Computed values

Experiment gives Fe5SiB2 (I4/mcm) a band gap of 0 eV (metallic, no gap). Within r²SCAN+DMFT at 600 K with a fixed double counting, paramagnetic, Fe5SiB2 (I4/mcm, No. 140) (double counting: fixed, bands: r2scan, kelvin: 600) is found to have a paramagnet's gap by DMFT of 0.0 eV, a paramagnet's largest lasting local moment along one axis by DMFT of 0.76 μB and a largest instantaneous local moment along one axis by DMFT of 1.86 μB.

Within r²SCAN+rVV10, Mg3WP4 (P1, No. 1) is found to have a formation energy of -0.52 eV/atom.

Co4Ni8CuZn3 (Pm-3m, No. 221) was studied in DFT (r2SCAN), where its volume equals 11.2 Å³/atom.

Within DFT (r2SCAN), a (101) slab of Fe13Si2 (P-1, No. 2) is found to have a work function of 4.01 eV.

Bi2FePdO6 (P-1, No. 2) was studied in r²SCAN+U+rVV10, where its formation energy equals -1.26 eV/atom.

Rb2Li6Ca3B24F8 (P4/mmm, No. 123) was studied in r²SCAN+rVV10, where its density equals 2.77 g/cm³ and its cohesive energy equals 5.45 eV/atom.

Within DFT (r2SCAN), a (10-10) slab of HfN (P63/mmc, No. 194) is found to have a surface energy of 2.05 J/m2.

Within DFT (r2SCAN), TaNb4Fe4As4 (I4/m, No. 87) is found to have a shear modulus of 60 GPa and a Young's modulus of 162 GPa.

Within DFT (r2SCAN), Pd3In (P63/mmc, No. 194) is found to have a calculated band gap of 0.00 eV.

A (102) slab of HfFeGaH (P4/nmm, No. 129) was studied in DFT (PBEsol), where its work function equals 4.19 eV.

Within DFT (r2SCAN), Co4Ge5 (C2/m, No. 12) is found to have a density of 8.00 g/cm³, an energy above competing phases of 70 meV/atom, a cohesive energy of 4.28 eV/atom and a states at Fermi level of 0.50 per eV per atom.

orthorhombic CaCl2 (Pnnm, No. 58) was studied in the RPA on a second structure type (on r²SCAN's orbitals), where its relative energy of the rutile form by the RPA equals 1 meV per atom and its absolute RPA energy difference from the rutile form equals 1 meV per atom.

Cu8Cr4Ge7O24 (P-3m1, No. 164) was studied in r²SCAN+U, where its calculated least direct gap equals 0.98 eV.

TiTa3O6 (P6322, No. 182) was studied in r²SCAN+U, where its calculated least direct gap equals 0.57 eV.

Within r²SCAN+rVV10, Ta2NO7 (C2/m, No. 12) is found to have a density of 5.55 g/cm³, an energy above competing phases of 288 meV/atom, a cohesive energy of 6.12 eV/atom and a states at Fermi level of 0.31 per eV per atom.

MgBeSe2 (Pna21) was studied in r²SCANh, where its calculated least direct gap equals 4.40 eV, its calculated band gap with spin-orbit coupling equals 4.27 eV, its density equals 3.72 g/cm³ and its energy above competing phases equals 40 meV/atom.